DFT results

trigonal Pd2HfS6 in P-3m1
functional: HSE06
calculated bandgap: 1.11 eV

Hf2SnO6 in Pbcn
functional: r2SCAN
cell volume per atom: 12.2 A^3/atom

orthorhombic ScAlTiO5 (011) surface in Amm2
functional: r2SCAN
surface energy γ: 1.06 J/m²

monoclinic Pb2CdMn2Se3Br4 in C2/m
functional: HSEsol
calculated bandgap: 2.84 eV

MgCd2As2O8 in P21/c, temperature: 300
functional: Boltzmann equation in PET-MAD, on a structure that the potential relaxed and DFT didn't
mean phonon thermal conductivity κph at room temperature from the Peierls-Boltzmann equation with a learned interatomic potential: 1.06 W/m·K
maximum directional lattice thermal conductivity κ_lat at room temperature (BTE with MLIP force constants): 1.28 W/m·K
lowest directional lattice thermal conductivity at room temperature from the Boltzmann transport equation with a machine-learning interatomic potential: 0.84 W/m·K
max-to-min anisotropy ratio of the phonon thermal conductivity at room temperature from BTE calculations with a machine-learned force field: 1.52
κL,avg (300 K, isotopically pure, BTE, MLIP): 1.06 W/m·K
phonon ⟨Γ/ω⟩ at room temperature (MLIP, BTE): 5.12 %

cubic ZnBe3Te4 in P-43m
functional: r2SCAN
density: 5.19 g/cm^3
energy relative to the most stable decomposition products: 17 meV per atom
cohesive energy (E_coh): 3.22 eV per atom

Lu2Si2O7 in C2/m
functional: HSE06
cell volume per atom: 12.6 A^3/atom
expt.: volume 12.51 Å³/atom (293 K, diffraction)

hexagonal Y4Sc3Mg in P-6m2
functional: PBEsol
density: 3.91 g/cm^3
energy relative to the most stable decomposition products: 96 meV per atom
total DOS at the Fermi energy: 1.98 per eV per atom

hexagonal La2Mn3Cu9P7 in P-6
functional: r2SCAN
remark: the magnetic order is undecided
net magnetic moment μ: 0.23 μ_B/atom

triclinic C16H20B2N2 in P-1
functional: r²SCAN+D4
G: 5 GPa
modulus of elasticity in tension: 14 GPa

SrGdTiVO6 in P21
functional: r²SCAN+U
remark: without LO-TO splitting
top zone-centre optical mode: 759 cm-1

rhombohedral CaPb4Se5 in R-3m
functional: HSE06
calculated bandgap: 1.05 eV

trigonal Li6BiTe2 in P-3m1
functional: Meep, on r²SCAN+D4
wire grid polarizer contrast ratio at 248 nm: 45.9 dB
TM transmittance of the wire-grid polarizer at 248 nm: 38 %

monoclinic HfSn2S4 in C2/m
functional: HSE06
HSE06 minimum same-k energy spacing from the lowest conduction band to the next near the conduction band minimum (up to 5 eV): 0.71 eV
limited conduction-band DOS effective mass from HSE06: 0.60 mₑ

tetragonal LiSiC2 in I-4m2
functional: HSE06, on the structure from r²SCAN
high-frequency dielectric constant (HSE06): 3.86

rhombohedral LaSn6Ru3IrTe6 in R-3, temperature: 300
functional: r2SCAN
LTC in the direction of easiest heat flow at room temperature from the phonon Boltzmann equation at the r2SCAN level: 0.67 W/m·K
lattice contribution to the thermal conductivity at room temperature (directional average, single isotope per element, r2SCAN + BTE): 0.65 W/m·K
four-phonon contribution to the total scattering rate of heat-carrying phonons at room temperature (BTE, r2SCAN): 21.6 %
phonon mean free path at which the normalized cumulative κL reaches 0.5 (BTE with r2SCAN, T = 300 K): 2.1 nm
κL along a at room temperature (BTE, r2SCAN): 0.62 W/m·K
component of the lattice thermal conductivity tensor along b at room temperature (DFT-r2SCAN, BTE): 0.62 W/m·K